First-principles data

When HfSe2 (hafnium(IV) selenide) (P42/nmc) (under an applied pressure of 2 GPa) is calculated with PET-OMat-S+D3(BJ) (machine-learned potential), the mean atomic volume is 22.8 Å^3/atom. When NdMnGa4 (Cmcm) is calculated with PBE, the mean atomic volume is 18.8 Å^3/atom. When FeCo3PtNi3 (Pmm2) is calculated with MACE-MPA-0 (machine-learned potential), the mean atomic volume is 11.8 Å^3/atom. Measurements on unstrained SnSe2 (P-3m1) find a volume of 25.74 Å³/atom (diffraction). We ran PET-OMat-S+D3(BJ) (machine-learned potential) on CdI2-type stannic selenide (+2.25% strain applied along the [11-20] axis) and found that its mean atomic volume is 25.3 Å^3/atom. We ran PBE on Ge3Si (P-3m1) and found that its mean atomic volume is 23.0 Å^3/atom. When SiSn (I-4m2) (at 2 GPa) is calculated with CHGNet 0.3.0 (machine-learned potential), the mean atomic volume is 21.7 Å^3/atom. As measured, RuZr (Pm-3m) has a volume of 17.21 Å³/atom (diffraction). When B2 RuZr (Pm-3m) is calculated with LDA, the mean atomic volume is 16.4 Å^3/atom. We ran LDA on NaLiY2Te4 (Cm) and found that its mean atomic volume is 28.0 Å^3/atom. We ran PET-OMAD-S (machine-learned potential) on Ni4SiGe3 (Pm) (ε_biax = +2% in the (001) plane) and found that its mean atomic volume is 13.0 Å^3/atom. In experiments on SrRuO3 (Pnma) at ambient pressure, the volume is 12.08 Å³/atom (diffraction). We ran PBE on cubic monostrontium ruthenate (under an applied pressure of 3 GPa) (remark: not the ground state) and found that its mean atomic volume is 12.3 Å^3/atom. When YScAl2N4 (Pmmm) is calculated with PBEsol, the mean atomic volume is 10.9 Å^3/atom. When Ag2ZnSiH8 (P3m1) is calculated with PBE, the mean atomic volume is 14.8 Å^3/atom. We ran PBEsol on MoZr5N6 (P-6m2) and found that its mean atomic volume is 11.4 Å^3/atom. We ran MACE-MPA-0+D3(BJ) (machine-learned potential) on ScGa2AlN4 (P-42m) and found that its mean atomic volume is 11.8 Å^3/atom. When Al4SeS3 (Pm) is calculated with r2SCAN, the mean atomic volume is 24.0 Å^3/atom. When GaAl2N3 (Cm) (+3% strain applied along the [100] axis) is calculated with PET-MAD-S 1.6 (machine-learned potential), the mean atomic volume is 10.9 Å^3/atom.